Formula & Symmetry & Theory & Remark & Result & experiment \\
\hline
EuUS2 & R-3m & r²SCAN & the magnetic order is undecided & maximum local moment m_max 6.74 μB; volume magnetization μ_0M 1.23 T; absolute value of the spin polarization at E_F 43 %; min(E_non-FM) − E_FM 4 meV per magnetic atom & - \\
orthorhombic CuScO₃ & Pnma & r²SCAN & - & maximum local moment m_max 0.84 μB; volume magnetization μ_0M 0.00 T & - \\
half-Heusler ZrCoSn & - & r²SCAN & - & maximum local moment m_max 1.22 μB; volume magnetization μ_0M 0.00 T; absolute value of the spin polarization at E_F 0.00 %; min(E_non-FM) − E_FM -24 meV per magnetic atom & - \\
rhombohedral Mn₉Al & R3̄m & r²SCAN & - & maximum local moment m_max 3.83 μB; volume magnetization μ_0M 0.29 T; absolute value of the spin polarization at E_F 6 % & - \\
tetragonal CrIrWO₆ & P4₂nm & r2SCAN+U & - & maximum local moment m_max 2.38 μB; volume magnetization μ_0M 0.00 T; min(E_non-FM) − E_FM -7 meV per magnetic atom & - \\
trigonal Ti₂₉TaN₃₁ & P3m1 & r²SCAN & the magnetic order is undecided & maximum local moment m_max 0.13 μB; volume magnetization μ_0M 0.00 T; absolute value of the spin polarization at E_F 3 % & - \\
AgFeSe2 & Pna21 & r²SCAN & - & maximum local moment m_max 3.45 μB; volume magnetization μ_0M 0.00 T; min(E_non-FM) − E_FM -455 meV per magnetic atom & - \\
orthorhombic YCo₄Ga & Cmmm & r²SCAN & - & maximum local moment m_max 1.87 μB; volume magnetization μ_0M 0.00 T; absolute value of the spin polarization at E_F 0.00 %; min(E_non-FM) − E_FM -23 meV per magnetic atom & YCo4Ga (alloy, P6/mmm): ordered moment 0.9 μB (for Co, 293 K, neutron powder diffraction), saturation moment per atom 0.7167 μB (4 K, magnetisation to 9 T) \\
tetragonal Ba₂LaFe₂O₆F & P4/nmm & r2SCAN+U & - & maximum local moment m_max 3.89 μB; volume magnetization μ_0M 0.00 T; min(E_non-FM) − E_FM -274 meV per magnetic atom & - \\
rhombohedral Ni₄In₂RhRuO₁₂ & R3 & r²SCAN & - & maximum local moment m_max 1.43 μB; volume magnetization μ_0M 0.17 T; absolute value of the spin polarization at E_F 100 % & - \\
orthorhombic NiSnF₈ & Imm2 & r2SCAN+rVV10 & - & maximum local moment m_max 0.67 μB; volume magnetization μ_0M 0.00 T & - \\
orthorhombic CaHf₃N₅ & Cmcm & r²SCAN & the magnetic order is undecided & maximum local moment m_max 0.38 μB; volume magnetization μ_0M 0.09 T; absolute value of the spin polarization at E_F 29 %; min(E_non-FM) − E_FM 3 meV per magnetic atom & - \\
tetragonal CoNi₂Se & P4/nmm & r²SCAN & the magnetic order is undecided & maximum local moment m_max 2.02 μB; volume magnetization μ_0M 0.62 T; absolute value of the spin polarization at E_F 6 %; min(E_non-FM) − E_FM 1 meV per magnetic atom & - \\
V4HgC2 & P-3m1 & r²SCAN & the magnetic order is undecided & maximum local moment m_max 0.28 μB; volume magnetization μ_0M 0.06 T; absolute value of the spin polarization at E_F 16 %; min(E_non-FM) − E_FM 0.0 meV per magnetic atom & - \\
PbCu2O3 & C2/m & r2SCAN+U+rVV10 & - & maximum local moment m_max 0.69 μB; volume magnetization μ_0M 0.00 T; min(E_non-FM) − E_FM -11.4 meV per magnetic atom & - \\
orthorhombic CeRhAuSi & Cmcm & r²SCAN & - & maximum local moment m_max 0.97 μB; volume magnetization μ_0M 0.00 T; absolute value of the spin polarization at E_F 0.00 %; min(E_non-FM) − E_FM -6 meV per magnetic atom & - \\